First-principles data

| compound | space group | system | experimental value | functional | remark | electron affinity [eV] |
|---|---|---|---|---|---|---|
| α-BaHf(PO4)2(101) | - | O termination above O and 2 O, from the bulk band edges | - | r²SCAN | - | 2.19 |
| half-Heusler ScNiSb(100) | - | a half layer of Ni termination above ScSb, from the bulk band edges | - | HSE06 | - | 3.35 |
| Mn3(PO4)2(10-2) | P21/c | O termination above MnO, from the bulk band edges | - | r2SCAN+U | - | 3.00 |
| TbBi2O4Br(102) | P4/mmm | O termination above O and Bi, from the bulk band edges | - | HSE06 | 4f levels left out | 4.05 |
| Sr2NiWO6 | I4/m | (001) surface, ending in Sr2O2 over NiWO4, from the bulk band edges | - | r2SCAN+U | - | 0.93 |
| Ba4P2O(112) | I4/mmm | a half layer of O termination above P, from the bulk band edges | - | HSE06 | - | 2.01 |
| clathrate-I Si(100) | - | 2 Si termination above 4 Si, from the bulk band edges | Si (Fd-3m): electron affinity 3.83 eV ((100) face, angle-resolved UPS) | HSE06 | - | 3.83 |
| Ho3PON4(100) | I4/mcm | Ho termination above 2 N, from the bulk band edges | - | r²SCAN | The ionisation energy lies outside the usual range, so it may be wrong; 4f levels left out | -0.67 |
| FeSnF4(101) | P-1 | SnF termination above F, from the bulk band edges | - | r2SCAN+U | - | 2.35 |
| LaTaO4(010) | C2/c | 2 O termination above La, from the bulk band edges | - | HSE06 | - | 2.21 |
| Cu2Ga2TeSe3(11-1) | C2 | Cu termination above GaSe2, from the bulk band edges | - | HSE06 | - | 4.19 |
| cubic Cs2AgSbCl6(111) | - | a half layer of Ag termination above CsCl3, from the bulk band edges | - | HSE06 | - | 3.25 |
| Sr2YbSbO6(001) | P21/c | O termination above 2 Sr, from the bulk band edges | - | r²SCAN | - | 2.84 |
| BaAl4O7 | Pnma | (100) surface, ending in 2 O over BaAl2O, from the bulk band edges | - | HSE06 | - | 3.32 |
| HgZn3Se4(010) | Pmn21 | Zn2Se2 termination above Se, from the bulk band edges | - | HSE06 | - | 4.48 |
| MoSb2O6(1-10) | P-1 | O termination above MoSb2, O and 2 O, from the bulk band edges | - | HSE06 | - | 4.54 |